{"compound": "Y3InO6 (yttrium indium oxide)", "space_group": "R-3", "method": "G0W0@r²SCAN", "computed G₀W₀ gap [eV]": 5.76, "measured": "Y1.5In0.5O3 (alloy, Ia-3): band gap = 4.7 eV (film, UV-vis transmission)"}
{"compound": "Sr5Si2N6", "space_group": "C2/c", "method": "HSE06", "computed electronic band gap [eV]": 2.48}
{"compound": "PbHo2Te4", "space_group": "P2/m", "method": "r2SCAN", "atomic volume [Å^3/atom]": 35.6}
{"compound": "Bi7ScTi16O44 (bismuth scandium titanium oxide)", "space_group": "P1", "method": "r²SCANh", "atomic volume [Å^3/atom]": 12.1}
{"compound": "Hg3TeSe2", "space_group": "Cc", "system": "(010) facet", "method": "r2SCAN", "surface formation energy [J/m²]": 0.15}
{"compound": "Sn8Po(CN)(SCN)7F8", "space_group": "Cm", "method": "r²SCAN+rVV10", "shear modulus G [GPa]": 6, "Young's modulus [GPa]": 17}
{"compound": "Sc5Zr4N10 (scandium zirconium nitride)", "space_group": "P-1", "method": "r2SCAN", "shear modulus G [GPa]": 149, "Young's modulus [GPa]": 362}
{"compound": "Zr2CoCuGe2 (zirconium cobalt copper germanide)", "space_group": "P3m1", "method": "r2SCAN", "shear modulus G [GPa]": 88, "Young's modulus [GPa]": 220}
{"compound": "Ta2VO6", "space_group": "P42/mnm", "method": "PBEsol", "atomic volume [Å^3/atom]": 11.3, "measured": "volume = 11.05 Å³/atom (diffraction)"}
{"compound": "Rb2MnH6 (rubidium manganese hydride)", "space_group": "Fm-3m", "method": "r²SCAN+rVV10", "computed electronic band gap [eV]": 3.68}
{"compound": "TmBiTe3", "space_group": "R3m", "system": "(11-20) surface", "method": "r2SCAN", "r2SCAN E_ads(H2, molecular) [eV]": -0.24}
{"compound": "Ca2Hf7O16 (calcium hafnium oxide)", "space_group": "R-3", "system": "ion: O, by: vacancy, directions: 3", "method": "a search for hops corrected in HSE06 (with a learned potential, which alone relaxed some or all structures)", "V_O diffusion barrier E_mig for transport in all three directions at the HSE06 level [eV]": 2.06}
{"compound": "CuIn5S8 thiospinel", "method": "r2SCAN", "atomic volume [Å^3/atom]": 22.1}
{"compound": "VNi12Ge3 (vanadium nickel germanide)", "space_group": "Im-3m", "method": "r2SCAN", "shear modulus G [GPa]": 100, "Young's modulus [GPa]": 260}
{"compound": "Sc5AsS4", "space_group": "Immm", "method": "RPBE", "RPBE adsorption energy of N [eV]": 0.74}
{"compound": "beta-SiC", "system": "Al_i", "method": "the study of a defect (r²SCAN, against HSE06's band edges)", "defect formation energy at mid-gap under the most favorable growth conditions [eV]": 4.38, "interstitial formation energy at mid-gap (elemental reference) [eV]": 4.38}
{"compound": "Cu2CdGeTe2Se2", "space_group": "C2", "system": "Al_i", "method": "the study of a defect (r²SCAN+rVV10, against HSE06's band edges)", "defect formation energy at mid-gap under the most favorable growth conditions [eV]": 2.78, "interstitial formation energy at mid-gap (elemental reference) [eV]": 0.92}
{"compound": "NaAu31S16 (sodium gold sulfide)", "space_group": "R-3m", "method": "B3LYP", "computed electronic band gap [eV]": 3.24}
{"compound": "La4PbSb2 (lanthanum lead antimonide)", "space_group": "I-42d", "method": "r²SCAN+rVV10", "remark": "the magnetic order is undecided", "net magnetization [μB per atom]": 0.19}
{"compound": "Ga18O19(AsO4)5(NO3)", "space_group": "P1", "method": "HSEsol", "computed electronic band gap [eV]": 4.19}
{"compound": "GeS2", "space_group": "P21/c", "method": "rev-vdW-DF2", "energy barrier for interlayer sliding [meV/Å^2]": 2.21, "energy barrier for interlayer sliding at the more resistant gap if two exist [meV/Å^2]": 2.21}
{"compound": "Hf3Si (hafnium silicide)", "space_group": "P42/n", "system": "(101) facet", "method": "r2SCAN", "surface formation energy [J/m²]": 2.09}
{"compound": "InZr3N2 (indium zirconium nitride)", "space_group": "P63/mmc", "system": "V_In^{0}", "method": "r2SCAN", "change in total cell magnetization due to one vacancy [Bohr magnetons]": 2.94}
{"compound": "Ge3TeS2", "space_group": "C2/m", "method": "r²SCAN+rVV10", "bulk modulus [GPa]": 29}
{"compound": "Ag3AsS4", "space_group": "Pmn21", "method": "HSE06", "computed direct gap E_g^dir [eV]": 1.75}
{"compound": "intermetallic UPt2Zn4", "space_group": "P42/mnm", "method": "r2SCAN", "shear modulus G [GPa]": 29, "Young's modulus [GPa]": 81}
{"compound": "ordered ZnSe0.8S0.2", "space_group": "I-4m2", "method": "r2SCAN", "atomic volume [Å^3/atom]": 22.1}
{"compound": "Sc3SiS2", "space_group": "Immm", "method": "r2SCAN", "elongation of the equilibrium crystal shape": 1.02, "flatness of the Wulff polyhedron": 1.001, "weighted surface energy of the Wulff shape [J/m²]": 0.75, "E_f of a 5 nm nanoparticle [eV atom⁻¹]": -1.573, "particle sphericity from the Wulff construction": 0.81}
{"compound": "Mg2ZnS3 (magnesium zinc sulfide)", "space_group": "Cmc21", "system": "(110) facet", "method": "r2SCAN", "surface formation energy [J/m²]": 0.56}
{"compound": "Pd4H (palladium hydride)", "space_group": "Pm-3m", "method": "r2SCAN", "E_f [eV atom⁻¹]": -0.02}
{"compound": "triclinic BiTaO4", "method": "DD-RSH-CAM with spin-orbit coupling", "offset of the lowest direct gap above the band gap calculated with DD-RSH-CAM [eV]": 0.00}
{"compound": "Ca3AgAl3Ge2", "space_group": "P-62m", "method": "r²SCAN+rVV10", "net magnetization [μB per atom]": 0.00}